{"formula": "SiSn", "sg": "F-43m", "xc": "DFT (PBEsol)", "ΔEf [eV per atom]": 0.14}
{"formula": "Y3Sc3GaN7", "sg": "R3m", "xc": "PET-OMat-S (machine-learned potential)", "ΔEf [eV per atom]": -1.56}
{"formula": "β-quartz GeO2", "sg": "P6222", "xc": "DFT (r2SCAN)", "remark": "doubtful: it includes the strain energy of another functional's geometry", "ΔEf [eV per atom]": -1.66, "experiment": "GeO2 (P3121): formation enthalpy -554.6 kJ/mol (at 298 K, by fluorine reaction calorimetry)"}
{"formula": "GaP", "sg": "R-3m", "xc": "PET-OMat-S (machine-learned potential)", "ΔEf [eV per atom]": -0.29, "experiment": "GaP (F-43m): formation enthalpy -103.2 kJ/mol (298 K, tin solution calorimetry)"}